First-principles data

At the PBEsol level, antifluorite Li2S [Fm-3m] shows a static dielectric constant of 7.4.
At the r2SCAN level, Ba3SrO4 [Cmmm] shows a bulk modulus of 79 GPa.
At the MS-B86bl level, molybdenum at the tantalum position (next to 12 Co and 4 Ta) in ordered Ta0.75Nb0.25Co2 [P-4m2] (sublattice concentration 1/6) shows a density of states within about 0.4 eV of the Fermi level of 1.110 states/eV per atom, a spin polarisation near the Fermi level of -2.41 %, a net spin moment of the cell of 23.34 μB and a largest spin moment on one atom of 1.363 μB.
At the r2SCAN level, CaSb7Te6 [Pm] (closely spaced dopants) (remark: doubtful) shows an interaction energy of the pair (negative for attraction) of 0.246 eV.
At the r2SCAN level, Mg2Pb5S4Se3 [R3m] shows a calculated widest gap near the Fermi level of 0.648 eV and a calculated gap between filled and empty levels of 0.648 eV.
According to PBEsol, NiRu4 [Immm] has a density of states within about 0.2 eV of the Fermi level of 0.966 states/eV per atom.
At the r2SCAN level, a neutral Sc-on-Pd antisite in ScPdAuZn [F-43m] (32-atom cell) shows a mean outward shift of the defect site's first shell of neighbours of 0.130 Å and a largest shift of a host atom of 0.155 Å.
According to r2SCAN, CaCd3O4 [P4/mmm] has a density of states within about 0.4 eV of the Fermi level of 0.034 states/eV per atom.
According to r2SCAN, the (001) surface of Au3Cu2 [Immm] (7.5 Å film) has a density of states within about 0.2 eV of the Fermi level of 0.279 states/eV per atom.
According to r2SCAN, a neutral arsenic-on-gallium antisite (next to 1 As and 3 Sb) in AsGa3In3Sb5 [Cm] (simulation box of 36 atoms) has a density of states within about 0.4 eV of the Fermi level of 0.092 states/eV per atom.
At the SevenNet-l3i5 (machine-learned potential) level, a neutral O interstitial in KRhTe2 [R-3m] (28-atom cell, from the pure elements) shows a formation energy of -1.67 eV.
At the GAM level, Cu2HgI4 [P-42m] shows a calculated widest gap near the Fermi level of 0.885 eV and a calculated gap between filled and empty levels of 0.615 eV. Experiment gives Cu2HgI4 (I-42m) a band gap of 1.96 eV (film, optical measurement).
According to PBEsol, Ca4IrO6 [R-3c] has a largest spin moment on one atom of 0.430 μB. Experiment gives it an ordered moment of 0.42 μB (for Ir, 4 K, neutron powder diffraction).
At the HSE06 level, the (10-10) facet of Br3RbV [P6_3/mmc] (6.3 Å thick) shows an electron affinity of 1.25 eV.
According to r2SCAN, Br6Na3V [C2] has a volume of 29.0 Å³/atom.
At the HSE06 level, germanium at the phosphorus position in HMgNa3O8P2 [P-1] (sublattice concentration 1/6) shows a calculated widest gap near the Fermi level of 4.494 eV, a calculated gap between filled and empty levels of 1.854 eV, a net spin moment of the cell of 1 μB and a largest spin moment on one atom of 0.749 μB.
At the PBEsol level, AuO3Ra2 [Immm] shows a lowest optical phonon at the zone centre (negative if imaginary) of 63.67 cm⁻¹.
At the N12 level, ordered Cd0.2Mg0.4Zn0.4O [C2] shows a volume of 12.4 Å³/atom.
According to vdW-DF3-opt1, the (10-10) facet of InRhY [P-62m] (19.2 Å thick) has a work function of 3.48 eV.
At the PBEsol level, cobalt at the nickel position in As2HfNi2 [P-3m1] (sublattice concentration 1/12) shows a density of states within about 0.4 eV of the Fermi level of 0.636 states/eV per atom.
According to PBEsol, the (010) facet of ordered Cd0.2Zn0.8Se0.6Te0.4 [Imm2] (8.4 Å thick) has a surface energy of 0.34 J/m2.
According to r2SCAN, Ga substituting for Zn (site 4 of 4) in HgZnSe2 [P3m1] (1 in 12) has a calculated gap between filled and empty levels of 0.000 eV.
At the PBEsol level, Co2Ni5Pd2 [C2/m] shows a magnetic moment of 0.84 μB/atom.
At the HSE06 level, cadmium at the magnesium position (12-fold site) in CuMg2Sc [C2/m] (sublattice concentration 1/16) shows a density of states within about 0.4 eV of the Fermi level of 0.553 states/eV per atom.